Shear modulus, by material and method

Ca3AlSb3 (Pnma). Calculations give 28 GPa with r2SCAN+rVV10 and 27 GPa with r2SCAN meta-GGA. In the lab it is 24.6 GPa (polycrystal, 300 K, ultrasonic sound velocities).

t-Se. Calculations give 8 GPa with r2SCAN meta-GGA, 6.5 GPa with DFT (PBE), 4.65 GPa with PET-MAD-S 1.6 (machine-learned potential), 8.08 GPa with LAK, 14.79 GPa with PET-OMat-S+D3(BJ) (machine-learned potential), 11 GPa with r2SCAN+rVV10, 6.23 GPa with PET-OMat-S (machine-learned potential) and 6.56 GPa with MS2. In the lab it is 9 GPa, 9.2 GPa (hexagonal, 300 K, Voigt-Reuss-Hill average of measured single-crystal constants), 6.6 GPa (trigonal gray, polycrystal) and 6.46 GPa (gray).

β-AgI (P63mc). Calculations give 5.67 GPa with PBE0, 5.37 GPa with DFT-LDA, 5.69 GPa with HSE06 hybrid DFT, 4.72 GPa with OFR2, 4 GPa with r2SCAN+rVV10, 4.94 GPa with r2SCAN meta-GGA, 6.38 GPa with DFT (PBEsol) and 6.17 GPa with BLYP. Measurements give 4.4 GPa (β).

VFe (Pm-3m). Calculations give 94 GPa with r2SCAN meta-GGA, 54.61 GPa with PET-OMat-S (machine-learned potential), 67.19 GPa with vdW-DF-cx, 62 GPa with DFT (PBE), 29.51 GPa with CHGNet 0.3.0 (machine-learned potential), 49.79 GPa with DFT-LDA and 61.83 GPa with DFT (PBEsol). In the lab it is 65.6 GPa (ultrasonic pulse-echo).